Simulation summary

LAK run on chalcopyrite AlCuTe2 finished: theoretical minimum direct energy gap = 1.58 eV; vs measured: band gap 2.06 eV (chalcopyrite, 300 K)
DFT-HSE06 run on fluorite O2Tb (space group Fm-3m, no. 225), explicit 4f valence electrons finished: theoretical minimum direct energy gap = 2.66 eV; vs measured: optical gap 2.0 eV (for charge transfer from O 2p to Tb 4f, at an unstated temperature, by diffuse reflectance)
r2SCAN+D4 run on Li2In2GeSe6 (space group Cc) finished: theoretical minimum direct energy gap = 1.66 eV; vs measured: band gap 2.3 eV
r2SCANh run on rhombohedral BiI3, based on the r²SCAN-rVV10 crystal structure finished: theoretical minimum direct energy gap = 3.23 eV; vs measured: smallest direct gap 1.96 eV (single crystal, spectroscopic ellipsometry)
G0W0 from r2SCAN, plus r2SCAN's shift by spin-orbit coupling run on CsIO3 (space group R3m), on the r2SCAN structure finished: theoretical minimum direct energy gap = 5.32 eV; vs measured: band gap 4.2 eV (powder)
QSGW with the vertex run on 2H-S2Sn (space group P-3m1, no. 164), based on the r²SCAN-rVV10 crystal structure finished: theoretical minimum direct energy gap = 3.10 eV; vs measured: smallest direct gap 2.88 eV (optical measurement)
DFT-HSE06 run on zinc-blende SeZn finished: theoretical minimum direct energy gap = 2.33 eV; vs measured: band gap 2.7 eV (p-type)
PBEsol-1/2 run on Li2SO4·H2O (space group P2_1, no. 4), with r2SCAN cell and atomic positions finished: theoretical minimum direct energy gap = 8.84 eV
r2SCANh run on tetragonal perovskite BaO3Ti, with r2SCAN cell and atomic positions finished: theoretical minimum direct energy gap = 3.52 eV; vs measured: smallest direct gap 3.13 eV (tetragonal, single crystal, 298 K, from k^2 extrapolation, optical absorption edge)
PBE0 run on BaLa2In2Se7 (space group Pbam), on the r2SCAN+rVV10 structure finished: theoretical minimum direct energy gap = 2.16 eV
DFT-PBEsol run on cubic Hf3N4 finished: theoretical minimum direct energy gap = 1.02 eV; vs measured: band gap 2.05 eV (soft X-ray absorption and emission spectroscopy)
DFT-HSE06 run on O3Rh2 (space group R-3c, no. 167) finished: theoretical minimum direct energy gap = 2.73 eV; vs measured: O3Rh2 (III, Pbca): band gap 1.2 eV
B3LYP run on HfNiSn half-Heusler finished: theoretical minimum direct energy gap = 1.90 eV
MS2 run on Ba3Se9Ta2 (space group P2_1/c, no. 14) finished: theoretical minimum direct energy gap = 1.40 eV; vs measured: band gap 1.6 eV (monoclinic Ba3TM2Se9 type, powder, 298 K, UV-vis diffuse reflectance)
AM05 run on AsISe (space group P2_1/c, no. 14) finished: theoretical minimum direct energy gap = 1.58 eV
DFT-HSE06 run on HgIn2Se4 (space group I-4, no. 82), based on the r²SCAN-rVV10 crystal structure finished: theoretical minimum direct energy gap = 1.45 eV; vs measured: band gap 1.45 eV
G0W0 from r2SCAN run on Mn3O4 (space group I41/amd), on the r2SCAN+U structure finished: theoretical minimum direct energy gap = 2.26 eV
G0W0 from r2SCAN, plus r2SCAN's shift by spin-orbit coupling run on La2ZrS5 (space group Pnma), on the r2SCAN structure finished: theoretical minimum direct energy gap = 2.25 eV
B3LYP run on defect chalcopyrite HgIn2Te4 finished: theoretical minimum direct energy gap = 1.42 eV; vs measured: band gap 0.86 eV (defect chalcopyrite, 298 K, structure assignment uncertain)
PBE0 run on Ta2NiS5 (space group Cmcm) finished: theoretical minimum direct energy gap = 1.24 eV; vs measured: optical gap 0.27 eV (for direct transitions, at an unstated temperature, by infrared spectroscopy, on a single crystal)
DFT-PBE run on H3KO6Se2 (space group Pbcn, no. 60) finished: theoretical minimum direct energy gap = 4.71 eV; vs measured: optical gap 4.9 eV (single crystal, 298 K, approximate value, optical absorption edge)
r2SCANh run on AuCl3 (space group P2_1/c, no. 14) finished: theoretical minimum direct energy gap = 2.38 eV
CAM-B3LYP run on hexagonal MnO3Y (space group P6_3cm, no. 185), using the r2SCAN+U-optimized structure finished: theoretical minimum direct energy gap = 5.88 eV; vs measured: optical gap 1.28 eV (hexagonal, single crystal, 298 K, absorption edge)
DFT-HSE06 run on double perovskite Ca3O6W finished: theoretical minimum direct energy gap = 4.98 eV